First-principles data

NbPS (Immm), compare: mixture; BEEF-vdW; formation energy calculated with the BEEF-vdW functional -0.814 eV atom⁻¹; formation energy uncertainty from the BEEF-vdW ensemble 0.099 eV atom⁻¹; ensemble spread of the energy of decomposition into competing phases 20 meV/atom; ensemble probability of stability against decomposition into its competing phases 0.00 %
NaPd3H2 (Cmmm); DFT (r2SCAN); E_f -0.2 eV atom⁻¹
Fe6CoGe (R-3m); DFT (r2SCAN); largest atomic magnetic moment 2.86 Bohr magnetons; saturation magnetic polarisation J_s 2.12 T; magnitude of the spin polarization at the Fermi level 21 %; magnetic energy difference ΔE = E_other − E_FM (lowest-energy other order) 161 meV per magnetic atom
LiNi3AlO5 (C2/m); UppASD on a fit to orders in HSE06; AFM transition temperature T_N (as used in spin dynamics) 349 K; highest magnon frequency at 300 K 18.5 THz; linewidth of the highest spin-wave mode at T = 300 K 3.6 THz
Ba5Mn5O14 (Ama2); DFT (r2SCAN); E_f -2.6 eV atom⁻¹
Hf2Co17 (R-3m); PBEsol+DMFT at 600 K with a fixed double counting; spectral weight on magnetic ions normalised to the total at the poorer edge of the DMFT energy gap, assigned 0 if there is no gap or a broad band sets it 0.00 %; site-averaged persistent magnetic moment μ_Co in DMFT 0.63 Bohr magnetons
chalcopyrite ZnSiAs2 (I-42d); r²SCAN, without spin-orbit coupling, at 300 K; electron density-of-states effective mass 0.65 m_0; m*_DOS,h 0.40 m_0
Na2BeB2O5 (C2/c); the RPA on the volume (on PBEsol's orbitals); RPA equilibrium volume 10.34 Å³/atom [experimental value: volume 10.51 Å³/atom (293 K, diffraction)]
Ca2PbSiN4 (I-42m); hybrid DFT (HSE06); theoretical lowest direct bandgap 1.66 eV
Ti3Nb2MoB4 (Amm2); DFT (r2SCAN); incompressibility 227 GPa
CrB-type CaSi; DFT (r2SCAN); net magnetization 0.0 Bohr magnetons per atom
Cr2IrB2 (Pnnm); DFT (r2SCAN); shear modulus of elasticity 143 GPa; Young's modulus E 352 GPa
Th3As2N2 (C2/m); hybrid DFT (HSE06); theoretical lowest direct bandgap 1.35 eV
FePt2 (I41/amd); DFT (r2SCAN); largest atomic magnetic moment 3.41 Bohr magnetons; saturation magnetic polarisation J_s 1.08 T; magnitude of the spin polarization at the Fermi level 32 %; magnetic energy difference ΔE = E_other − E_FM (lowest-energy other order) 12 meV per magnetic atom
ScInS3 (Fddd); r²SCANh (remark: the crystal is unstable); ΔE_rxn for S(s) loss 0.383 eV per S atom
Cs2RuO4 (Pnma); DFT (r2SCAN); net magnetization 0.0 Bohr magnetons per atom
simmonsite (Na2LiAlF6); DFT (r2SCAN); net magnetization 0.0 Bohr magnetons per atom
CuNi3O4 (Cmmm), (201)-oriented surface; r²SCAN+U; E_surf 1.1 J/m2
8H-SiC; derived from G0W0@HSE06; E_g(G0W0) − E_g(HSE06) 0.57 eV
MgNi2Si2 (I4/mmm); DFT (r2SCAN); net magnetization 0.0 Bohr magnetons per atom
YNi2Ge2 (I4/mmm); DFT (r2SCAN); average volume per atom 16 Å³/atom
Ti3Ru (Immm); DFT (r2SCAN); crystallographic density D_x 6.48 g/cm3; energy above the lowest-energy combination of other phases 4 meV/atom; atomization energy per atom 5.52 eV atom⁻¹; density of states at the Fermi energy 1.02 per eV per atom
HgCdSeS (R3m), (11-20)-oriented surface; DFT (r2SCAN); E_surf 0.3 J/m2
Cs2KSbF6 (Fm-3m); diffusion Monte Carlo on cohesion (with LDA's fixed nodes, against r²SCAN); change in cohesive energy on going from DFT to diffusion QMC -0.01 eV atom⁻¹